DFT results

DFT (PBEsol) run on Ge2O6PbSr in P4/mmm finished: computed bandgap energy = 0.00 eV
PBEsol+D3(BJ) run on BiSbSeTe2 in Cm, -2.4% uniaxial strain along [100], other dimensions held (remark: doubtful: the gap is so narrow that the bands may be crossed or inverted) finished: computed bandgap energy = 0.11 eV
HSE06@PBE run on cotunnite (PbCl2) in Pnma (remark: doubtful: the k-points may have missed a band edge, or a crossing of bands) finished: computed bandgap energy = 4.76 eV; vs experiment: band gap = 4.86 eV (probably a direct gap, at an unstated temperature, from optical spectra, on microcrystals embedded in NaCl)
PBE0@PBE run on AlGaO3 in Cm finished: computed bandgap energy = 5.50 eV; vs experiment: AlGaO3 (alloy, R-3c): band gap = 6.45 eV (film, XPS energy-loss onset)